DFT results

Task: estimate the HSE06 result for MgBa2Cl6 (P-62m) (remark: without LO-TO splitting).
Answer: highest-frequency Γ mode without LO–TO splitting 253 cm⁻¹

Task: estimate the HSE06 result for V2CPb (P63/mmc).
Answer: electronic density of states near the Fermi level (within about 0.2 eV) 0.274 states/eV per atom, Hill shear modulus 58.27 GPa, aggregate Young's modulus Y (VRH) 152.7 GPa, elastic stiffness coefficient c11 237.1 GPa, elastic stiffness coefficient c12 153.7 GPa and elastic stiffness coefficient c13 55.61 GPa

Q: What does PBEsol+DMFT give for PdRbCsS2 (Imm2)?
A: The computed E_gap is 1.50 eV.

In experiments on AuSn4 (Aea2), the volume is 24.84 Å³/atom (diffraction).
Q: What does HSE06 give for η-AuSn4 (Ccce)?
A: The atomic volume is 25.4 Å^3/atom.

Task: estimate the PET-OMAD-S (machine-learned potential) result for AgY (Cmcm) (remark: without LO-TO splitting).
Answer: highest-frequency Γ mode without LO–TO splitting 153 cm⁻¹

Q: What does r2SCAN+rVV10 give for AlGaCaSe4 (Cmcm)?
A: The average electron effective mass is 0.45 m_e.

Task: estimate the PBEsol result for HfRb2Cl4Br2 (I4/mmm).
Answer: atomic volume 30.2 Å^3/atom

As measured, unstrained Si (Fd-3m) has a volume of 20.02 Å³/atom (298 K, diffraction).
Q: What does WC give for hexagonal diamond Si ([0001] axis strained uniaxially by -0.5%)?
A: The atomic volume is 20.2 Å^3/atom.

Task: estimate the r²SCAN result for SrSnS2 (P21/m).
Answer: computed lowest direct bandgap 0.554 eV

Task: estimate the PBEsol result for FeNiP (P4/nmm) (remark: without LO-TO splitting).
Answer: highest-frequency Γ mode without LO–TO splitting 466 cm⁻¹

Task: estimate the HSE06 result for Mg2TiGa (P4/mmm).
Answer: computed E_gap 0.00 eV

Q: What does LDA give for CdNi2Sc3 (P4/mmm) (remark: doubtful: it includes the strain energy of another functional's geometry)?
A: The ΔE_f is -0.47 eV/atom.